{"compound": "orthorhombic Mn3Zn11", "space_group": "Immm", "method": "DFT-PBEsol", "cell parameter a [Å]": 2.656, "b-axis length [Å]": 11.64, "unit-cell edge length c [Å]": 12.62, "density ρ [g/cm^3]": 7.521, "mean NN distance [Å]": 2.520, "minimum distance from Zn to its nearest neighbors [Å]": 2.430}
{"compound": "rhombohedral CaPd4O8", "space_group": "R-3m", "system": "+3% biaxial strain in the (0001) plane", "method": "BEEF-vdW", "remark": "doubtful: the average over energy may be far from the value at the Fermi level itself, and can even change the other way", "DOS near E_F (about ±0.4 eV) [states/eV per atom]": 0.729}
{"compound": "CsCaP", "space_group": "P4/nmm", "method": "DFT (LDA)", "Debye temperature from elastic wave velocities [K]": 204.2}
{"compound": "hexagonal TiC (titanium(IV) carbide)", "space_group": "P63/mmc", "system": "at 4 GPa", "method": "PET-OMAD-S (machine-learned potential)", "average volume per atom [Å³ per atom]": 10, "experiment": "TiC (Fm-3m) at ambient pressure: volume 10.13 Å³/atom (diffraction)"}
{"compound": "tetragonal ordered HfTa0.5Nb0.5Cr4", "space_group": "P-4m2", "method": "DFT-PBEsol", "DOS near E_F (about ±0.4 eV) [states/eV per atom]": 0.755, "G_H [GPa]": 85.73, "aggregate Young's modulus Y (VRH) [GPa]": 228.8, "elastic stiffness c11 [GPa]": 346.4, "elastic stiffness c12 [GPa]": 165.0, "elastic stiffness c13 [GPa]": 177.5}
{"compound": "tetragonal MgScTi4Ni6", "space_group": "I4/mmm", "system": "-2.4% uniaxial strain along [110]", "method": "MACE-MPA-0 (machine-learned potential)", "elastic strain energy [meV per atom]": 1.886, "longitudinal stress in uniaxial tension (+) or compression (−) [GPa]": -1.742}
{"compound": "tetragonal ordered Sc2Si0.5Ge0.5O5", "space_group": "I-4m2", "system": "+3% shear strain between [110] and [001]", "method": "DFT (r2SCAN)", "elastic strain energy [meV per atom]": 3.227, "tangential stress [GPa]": 2.663}
{"compound": "rutile-type ZrO2", "space_group": "P42/mnm", "method": "DFT (LDA)", "remark": "doubtful: it includes the strain energy of another functional's geometry", "ΔH_f [eV/atom]": -3.8, "experiment": "ZrO2 (monoclinic, P21/c): formation enthalpy -258.5 kcal/mol (298 K)"}
{"compound": "monoclinic La4As2SbBi", "space_group": "P2/m", "system": "+2.4% uniaxial strain along [100]", "method": "DFT (r2SCAN)", "average volume per atom [Å³ per atom]": 33}
{"compound": "trigonal RhGe4", "space_group": "P3121", "method": "DFT-PBEsol", "elastic stiffness c44 [GPa]": 57.78, "Poisson's ratio (Voigt–Reuss–Hill average)": 0.309, "polycrystalline longitudinal elastic wave velocity v_l [km s⁻¹]": 4.831, "transverse elastic wave velocity in the polycrystal [km s⁻¹]": 2.538, "Debye temperature from elastic wave velocities [K]": 327.6, "experiment": "Debye temperature 340 K (polycrystal, calorimetric, low-temperature specific heat)"}
{"compound": "trigonal RbInBiH", "space_group": "P3m1", "system": "on the lattice of CsInBiH", "method": "r2SCAN+rVV10", "G_H [GPa]": 11.46, "aggregate Young's modulus Y (VRH) [GPa]": 27.83, "elastic stiffness c11 [GPa]": 47.07, "elastic stiffness c12 [GPa]": 14.07, "elastic stiffness c13 [GPa]": 6.61, "elastic stiffness c33 [GPa]": 17.44}
{"compound": "Zr2OF5", "space_group": "I4/mmm", "method": "DFT-PBEsol", "DOS near E_F (about ±0.2 eV) [states/eV per atom]": 0.441}
{"compound": "tetragonal CaAg2Ge2", "space_group": "I4/mmm", "system": "+3% biaxial strain in the (001) plane", "method": "DFT (LDA)", "DOS near E_F (about ±0.2 eV) [states/eV per atom]": 0.306}
{"compound": "rhombohedral KReBr6", "space_group": "R-3", "system": "-3% biaxial strain in the (0001) plane", "method": "DFT (r2SCAN)", "calculated E_gap [eV]": 0.0}
{"compound": "rhombohedral Ga2Al5P7", "space_group": "R3m", "system": "+2% uniaxial strain along [11-20]", "method": "hybrid DFT (HSE06)", "average volume per atom [Å³ per atom]": 21}
{"compound": "Zr4Hf5Ti3V4", "space_group": "I4mm", "method": "PET-OMat-S (machine-learned potential)", "average volume per atom [Å³ per atom]": 20}